crystal & space group & case & theory & remark & result & observed \\
\hline
Ga2S3 & R-3m, no. 166 & 6 GPa & r2SCAN+D3(BJ) & - & lattice constant a 3.464 Å; lattice constant c 24.53 Å; density 4.606 g/cm³; mean distance to the nearest neighbour 2.359 Å; shortest distance from Ga to its first shell of neighbours 2.300 Å; longest distance from Ga to its first shell of neighbours 2.300 Å & Ga2S3 (β) at ambient pressure: density 3.63 g/cm³ (300 K) \\
AsTe & Fm-3m, no. 225 & - & DFT (r2SCAN) & - & lattice constant a 5.904 Å; density 6.538 g/cm³; mean distance to the nearest neighbour 2.952 Å; shortest distance from As to its first shell of neighbours 2.952 Å; longest distance from As to its first shell of neighbours 2.952 Å & - \\
ordered Ga0.625Al0.375P0.625As0.375 & Pm, no. 6 & - & DFT (r2SCAN) & - & lattice constant a 7.934 Å; lattice constant b 3.911 Å; lattice constant c 11.12 Å; density 3.893 g/cm³; mean distance to the nearest neighbour 2.348 Å; β of the conventional cell 91.07 ° & - \\
ordered V3Te0.5Se0.5 & P3, no. 143 & 6 GPa & DFT (r2SCAN) & - & lattice constant a 6.721 Å; lattice constant c 8.226 Å; density 7.930 g/cm³; mean distance to the nearest neighbour 2.432 Å; shortest distance from V to its first shell of neighbours 2.348 Å; longest distance from V to its first shell of neighbours 3.034 Å & - \\
In4N3P & Cm, no. 8 & - & DFT (r2SCAN) & - & lattice constant a 12.01 Å; lattice constant b 7.387 Å; lattice constant c 8.788 Å; density 6.194 g/cm³; mean distance to the nearest neighbour 2.219 Å; β of the conventional cell 132.9 ° & - \\
Ti4Cu3 & I4/mmm & - & DFT (r2SCAN) & - & lattice constant a 3.034 Å; lattice constant c 22.28 Å; density 6.188 g/cm³; mean distance to the nearest neighbour 2.621 Å & - \\
Zr4N3 & Cmmm & -2.4% biaxial strain in the (001) plane & DFT (r2SCAN) & - & lattice constant a 6.323 Å; lattice constant b 8.948 Å; lattice constant c 3.325 Å; density 7.184 g/cm³; mean distance to the nearest neighbour 2.227 Å; shortest distance from N to its first shell of neighbours 2.213 Å & - \\
CCo2In2Y2 & C2/m, no. 12 & 10 GPa & DFT (r2SCAN) & - & lattice constant a 10.93 Å; lattice constant b 3.773 Å; lattice constant c 7.198 Å; density 7.468 g/cm³; mean distance to the nearest neighbour 2.177 Å; shortest distance from Co to its first shell of neighbours 1.751 Å & - \\
Pd2Si5GeP4 & P1 & -3% uniaxial strain along [010] & hybrid DFT (HSE06) & - & lattice constant a 4.902 Å; lattice constant b 5.377 Å; lattice constant c 8.154 Å; density 4.475 g/cm³; mean distance to the nearest neighbour 2.280 Å; shortest distance from Si to its first shell of neighbours 2.220 Å & - \\
InNb6Ti & Amm2, no. 38 & 3 GPa & DFT (r2SCAN) & - & lattice constant a 3.353 Å; lattice constant b 9.242 Å; lattice constant c 9.260 Å; density 8.335 g/cm³; mean distance to the nearest neighbour 2.803 Å; shortest distance from Ti to its first shell of neighbours 2.750 Å & - \\
Hf2Mo & C2/m & - & DFT-PBEsol & - & lattice constant a 10.08 Å; lattice constant b 4.687 Å; lattice constant c 5.843 Å; density 13.17 g/cm³; mean distance to the nearest neighbour 2.751 Å; β of the conventional cell 124.2 ° & - \\
C7Ge2Si3 & Amm2, no. 38 & - & r2SCAN+rVV10 & - & lattice constant a 6.723 Å; lattice constant b 2.923 Å; lattice constant c 16.49 Å; density 3.214 g/cm³; mean distance to the nearest neighbour 1.621 Å; shortest distance from Ge to its first shell of neighbours 1.782 Å & - \\
InNi4 & Immm & spins ferromagnetic & DFT (r2SCAN) & - & lattice constant a 2.841 Å; lattice constant b 3.200 Å; lattice constant c 13.61 Å; density 9.383 g/cm³; mean distance to the nearest neighbour 2.459 Å & - \\
Ba2BiO6Ru & Fm-3m, no. 225 & - & hybrid DFT (HSE06) & not the ground state & lattice constant a 8.462 Å; density 7.461 g/cm³; mean distance to the nearest neighbour 2.192 Å & - \\
MnMoVW & P42/mmc, no. 131 & - & DFT (r2SCAN) & - & lattice constant a 4.279 Å; lattice constant c 6.062 Å; density 11.54 g/cm³; mean distance to the nearest neighbour 2.622 Å; shortest distance from Mn to its first shell of neighbours 2.622 Å; longest distance from Mn to its first shell of neighbours 2.622 Å & - \\
Mn2MoNiO6 & R3, no. 146 & 8 GPa & DFT (r2SCAN) & doubtful & lattice constant a 4.982 Å; lattice constant c 13.87 Å; density 6.027 g/cm³; mean distance to the nearest neighbour 1.942 Å; shortest distance from O to its first shell of neighbours 1.892 Å; longest distance from O to its first shell of neighbours 2.148 Å & - \\
Au2LaLi2 & I4/mmm, no. 139 & biaxial ε_∥ = -0.8%, (001) plane & DFT (r2SCAN) & - & lattice constant a 3.981 Å; lattice constant c 13.26 Å; density 8.643 g/cm³; mean distance to the nearest neighbour 2.807 Å; shortest distance from Li to its first shell of neighbours 2.715 Å; longest distance from Li to its first shell of neighbours 2.815 Å & - \\
Ga2InLa3Rh2 & Amm2, no. 38 & - & DFT-PBEsol & - & lattice constant a 4.046 Å; lattice constant b 13.19 Å; lattice constant c 7.011 Å; density 7.782 g/cm³; mean distance to the nearest neighbour 2.794 Å & - \\
LaSc2Si4 & Immm, no. 71 & biaxial ε_∥ = -1%, (001) plane & DFT (r2SCAN) & - & lattice constant a 3.795 Å; lattice constant b 4.182 Å; lattice constant c 17.06 Å; density 4.185 g/cm³; mean distance to the nearest neighbour 2.584 Å; shortest distance from Sc to its first shell of neighbours 2.733 Å & - \\
C2N4O4S3 & C2/c, no. 15 & biaxial ε_∥ = -3%, (001) plane & HSE06+D3 & - & lattice constant a 13.96 Å; lattice constant b 8.199 Å; lattice constant c 8.599 Å; density 2.034 g/cm³; mean distance to the nearest neighbour 1.370 Å; shortest distance from N to its first shell of neighbours 1.218 Å & C2N4O4S3 (C2/c): b = 8.436 Å (single crystal, 293 K, single-crystal X-ray diffraction, on the paper's own axes) \\
KBrCl6 & C2/m & - & DFT-PBEsol & - & lattice constant a 7.824 Å; lattice constant b 11.39 Å; lattice constant c 5.738 Å; density 2.294 g/cm³; mean distance to the nearest neighbour 2.313 Å; β of the conventional cell 110.0 ° & - \\
Mn3Ni7PdPt & Pmmm, no. 47 & 6 GPa & DFT-PBEsol & - & lattice constant a 3.616 Å; lattice constant b 3.630 Å; lattice constant c 10.37 Å; density 10.70 g/cm³; mean distance to the nearest neighbour 2.465 Å; shortest distance from Pd to its first shell of neighbours 2.562 Å & - \\
BeMnTe2 & I-42d, no. 122 & - & DFT (r2SCAN) & - & lattice constant a 6.058 Å; lattice constant c 11.65 Å; density 4.959 g/cm³; mean distance to the nearest neighbour 2.532 Å & - \\
Nb2V2PdIn & Cmm2 & -1.6% uniaxial strain along [010] & DFT (r2SCAN) & - & lattice constant a 3.385 Å; lattice constant b 13.50 Å; lattice constant c 8.530 Å; density 8.670 g/cm³; mean distance to the nearest neighbour 2.665 Å; shortest distance from Pd to its first shell of neighbours 2.682 Å & - \\